Calculated properties

hexagonal Co₄LaB (P6/mmm, #191) by r2SCAN meta-GGA → formation energy from the elements -0.10 eV/atom
2H-MoTe₂, start: r²SCAN by GW (G0W0 from r2SCAN) → calculated band gap Eg 1.06 eV [observed: band gap 0.88 eV (2H, 300 K, infrared measurement at ambient conditions)]